With r²SCAN, we obtain for In4Al3P6As (space group R3m, No. 160) a computed widest gap near the Fermi level of 1.492 eV and a computed gap between filled and empty levels of 1.492 eV.

With HSE, we obtain for a Se-on-P substitution (site 2 of 4) in ordered GaP0.5As0.5 (space group Pm, No. 6) (12.5% Se substitution) a computed widest gap near the Fermi level of 1.364 eV and a computed gap between filled and empty levels of 0.000 eV. In experiments on undoped GaP0.5As0.5 (alloy, F-43m), the band gap is 2.0 eV (300 K).

Calculations on a Pd-on-W substitution in BaWO4 (space group C2/c, No. 15) (substitution level 1/4) with RS-DDH (remark: doubtful) yield a computed widest gap near the Fermi level of 3.727 eV.

With HSE, we obtain for a neutral Se vacancy (next to 1 Mg and 3 Zn) in Mg2Zn4S3Se3 (space group Cm, No. 8) (supercell of 48 atoms) a computed widest gap near the Fermi level of 2.686 eV and a computed gap between filled and empty levels of 2.686 eV.

With HSE, we obtain for BiSb3Se6 (space group Cm) a computed widest gap near the Fermi level of 0.453 eV and a computed gap between filled and empty levels of 0.453 eV.

With DD-RSH-CAM, we obtain for Zn6S3SeTe2 (space group Cm, No. 8) a computed widest gap near the Fermi level of 2.142 eV and a computed gap between filled and empty levels of 2.142 eV.

With r²SCAN, we obtain for a neutral O vacancy (site 3 of 4) in NaNpCO5 (space group Pmn2_1, No. 31) (supercell of 32 atoms) (remark: doubtful) a computed widest gap near the Fermi level of 0.929 eV.

With r²SCAN+D3(BJ), we obtain for a Zr-on-Sr substitution in cubic SrTiO3 (substitution level 1/8) (remark: doubtful: the moment doesn't fit the electron count, so bands are partly filled on this k-mesh) a computed widest gap near the Fermi level of 2.559 eV and a computed gap between filled and empty levels of 0.000 eV. Experimentally, undoped SrTiO3 (Pm-3m) has a band gap of 3.2 eV (powder, photoelectrochemical photocurrent spectrum).

Calculations on Cd3Zn2S4Te (space group Imm2) with HSE yield a computed widest gap near the Fermi level of 1.265 eV and a computed gap between filled and empty levels of 1.265 eV.

Calculations on I substituting for Br (site 2 of 2) in Cs4HClBr2 (space group P2/m) (1 in 8) with DD-r²SCANH yield a computed widest gap near the Fermi level of 6.019 eV and a computed gap between filled and empty levels of 6.019 eV.

With DD-r²SCANH, we obtain for GeS2 (space group Fdd2) a computed widest gap near the Fermi level of 4.490 eV and a computed gap between filled and empty levels of 4.490 eV. In the lab, GeS2 (phase not stated) shows a band gap of 3.4 eV.

With HSE12s, we obtain for a Pt-on-Si substitution (site 4 of 5) in 15R-SiC (substitution level 1/35) a computed widest gap near the Fermi level of 0.927 eV, a computed gap between filled and empty levels of 0.613 eV, a net spin moment of the cell of 2 μB and a largest spin moment on one atom of 0.659 μB. Measurements on undoped SiC (15R, R3m) find a band gap of 2.9 eV (indirect).